[r2SCAN] Sr3Zn4Ge4 (Immm): E_form = -0.53 eV atom⁻¹
[r2SCAN+rVV10] TmNiSb (F-43m): E_form = -1.01 eV atom⁻¹
[r2SCAN] PrFe4B4 (P42/n), (120) surface: surface energy per unit area = 2.15 J m⁻²
[r2SCAN] La5In2 (C2/c), (11-3) surface: surface energy per unit area = 0.82 J m⁻²
[r2SCAN] Sc2CoIr5B2 (P4/mbm): equilibrium crystal shape (ECS) elongation = 1, flatness of the equilibrium crystal shape = 1.11, mean specific surface energy of the Wulff polyhedron = 2.399 J m⁻², nanoparticle formation energy (size 5 nm) = -0.500 eV atom⁻¹, sphericity Ψ of the equilibrium particle shape = 0.95
[r2SCAN] GdAuAl2 (Cmcm): E_form = -0.70 eV atom⁻¹
[HSE06+D3] Bi4GeTe7 (P-3m1): E_form = -0.23 eV atom⁻¹ [lab value: formation enthalpy = -191 kJ/mol, or -0.165 eV/atom]
[HSE06] yellow TlI: calculated minimum direct band gap = 2.63 eV, calculated band gap including spin-orbit coupling = 2.09 eV [lab value: band gap = 2.87 eV (single crystal, 2 K, polarised reflectance), band gap = 2.79 eV]